Computed values

With HSE, we obtain for a neutral carbon antisite on the silicon site (next to 4 Si) in cubic Si5C3 (P-43m, No. 215) (32-atom cell) a calculated widest gap near the Fermi level of 0.385 eV and a calculated gap between filled and empty levels of 0.385 eV.
With PBE+D3(BJ), we obtain for a sheet of monoclinic SbGaSe2Te (C2/m, No. 12) (1 layer) a density of states within about 0.2 eV of the Fermi level of 0.312 states/eV per atom.
With GGA-PBEsol, we obtain for an orthorhombic Ta2NbSi6(0 0 1) slab (C222, No. 21) (13.1 Å film) a work function of 4.3 eV.
With DFT-LDA, we obtain for orthorhombic Fe2Ni (Cmme, No. 67) (remark: doubtful: it includes the strain energy of another functional's geometry) a formation energy of 0.0 eV per atom.
With vdW-DF-C09, we obtain for neutral lithium at an interstitial site in 2H-tungsten ditelluride (P63/mmc, No. 194) (24-atom cell, from the pure elements) a formation energy of 0.2 eV.
Calculations on orthorhombic ZrTiGe2O8 (Immm, No. 71) with PBE0 yield a calculated widest gap near the Fermi level of 3.865 eV and a calculated gap between filled and empty levels of 3.865 eV.
With GGA-PBEsol, we obtain for a (001) film of TeO2 (tellurium dioxide) (about 9 Å thick, with Si for the outermost Te) an electron affinity of 3.1 eV.
Calculations on a hexagonal HfMoN2(11-20) slab (P-6m2, No. 187) (7.5 Å film) with GGA-PBE yield a mean distance to the nearest neighbour of 2.107 Å, a distance between the film's outermost nuclei of 6.078 Å and a shortest distance between two atoms of 2.030 Å.
Calculations on a sheet of monoclinic W3S4Se2 (Cm, No. 8) (2 layers) with HSE06@PBE yield a calculated smallest direct gap of 1.859 eV.
Calculations on a sheet of PdNb2S6 with PW91 yield a density of states within about 0.4 eV of the Fermi level of 0.170 states/eV per atom.
Calculations on a (10-10) film of MnSb (manganese antimonide) (about 10 Å thick, with Bi for the outermost Sb) with WC yield a calculated band gap of 0.0 eV.
Calculations on trigonal In3NPAs (P3m1, No. 156) with MACE-MPA-0 (machine-learned potential) yield a volume of 24 Å³ per atom.
With PET-MAD-S 1.6 (machine-learned potential), we obtain for monoclinic Hg6MgZnS6Se2 (Cm, No. 8) a shear modulus (Hill average) of 14.79 GPa, a Young's modulus (Hill average) of 40.65 GPa, a highest zone-centre vibration of the computed cell of 348.3 cm⁻¹, an energy of mixing from Hg3ZnS3Se and Hg3MgS3Se in the Pm structure of 0.590 meV/atom, a Poisson's ratio (Hill average) of 0.374 and a longitudinal speed of sound in a polycrystal of 3.329 km/s.
Calculations on a neutral Ag vacancy in rock-salt AgCl (Fm-3m) (32-atom cell, Ag-rich) with MACE-MPA-0+D3(BJ) (machine-learned potential) yield a formation energy of 0.2 eV.
Calculations on the (100) surface of In3PAsSb (Imm2) (4.4 Å film) with GGA-PBEsol yield an electron affinity of 3.7 eV.
Calculations on ZrGa2-type TiAl2 with r²SCAN yield a volume of 16 Å³ per atom. As measured, TiAl2 (Cmmm) has a volume of 16.09 Å³/atom (diffraction).
With GGA-PBEsol, we obtain for the (100) surface of TaNbAsP (Imm2) (8.4 Å film) a work function of 4.8 eV.
Calculations on a neutral selenium vacancy (site 2 of 2) in orthorhombic ordered Cd0.5Zn0.5Se (Pmc21, No. 26) (32-atom cell) with GGA-PBE yield a mean outward shift of the defect site's first shell of neighbours of -0.078 Å and a largest shift of a host atom of 0.727 Å.
Calculations on hexagonal PbCdSSe (P63mc, No. 186) with PET-OMat-S (machine-learned potential) yield a formation energy of -0.5 eV per atom.
Calculations on a neutral Pd vacancy (next to 3 Al and 6 Y) in YPdAl (P31m) (27-atom cell) with r²SCAN yield a density of states within about 0.4 eV of the Fermi level of 0.641 states/eV per atom.
With DFT-LDA, we obtain for neutral hydrogen at an interstitial site in orthorhombic ordered Ga0.25Al0.75N (Pmc21, No. 26) (32-atom cell, from the pure elements) (remark: doubtful: it includes the strain energy of another functional's geometry) a formation energy of 2.8 eV.
Calculations on the (0 0 1) surface of orthorhombic CaMgSi (calcium magnesium silicide) (Pnma, No. 62) (8.2 Å film) with HSE yield an ionization potential of 2.8 eV.
With DFT-LDA, we obtain for indium-site germanium (next to 2 As and 2 P) in monoclinic In2Ga4PAs5 (Pm, No. 6) (1 in 4) (remark: doubtful: it includes the strain energy of another functional's geometry) a substitution energy of 1.0 eV.
With GGA-PBEsol, we obtain for cubic strontium fluoride (Fm-3m, No. 225) a mean electron effective mass of 0.51 electron masses.